Simulation summary

Task: estimate the DFT (r2SCAN) result for Cs2PbSnI6 in Fm-3m.
Answer: theoretical least direct gap 1.07 eV
As measured, Cs2PbSnI6 (alloy, Pnma) has a band gap of 1.35 eV (film, optical absorption onset).

Q: What does r²SCAN+rVV10 give for CsFeWO5 in P31?
A: The theoretical least direct gap is 2.48 eV.

Task: estimate the DFT (r2SCAN) result for TlNp2O6 in P4bm, no. 100.
Answer: theoretical least direct gap 1.12 eV

Task: estimate the DFT-PBE result for LiAuI4 in P2_1/c, no. 14.
Answer: theoretical least direct gap 0.80 eV

Q: What does r²SCANh give for Cd2AlPN4 in P-42m, no. 111?
A: The theoretical least direct gap is 2.52 eV, the density is 5.92 g/cm³ and the energy above competing phases is 165 meV/atom.

Q: What does hybrid DFT (HSE06) give for ordered TlI0.5Br0.5 in Fm-3m, no. 225?
A: The theoretical least direct gap is 2.35 eV.

Q: What does hybrid DFT (HSE06) give for RbTl2NbO4 in Imm2, no. 44?
A: The theoretical least direct gap is 3.79 eV.

Task: estimate the r²SCANh result for HgCdO2 in C2/m.
Answer: theoretical least direct gap 1.79 eV, density 8.90 g/cm³ and energy above competing phases -17 meV/atom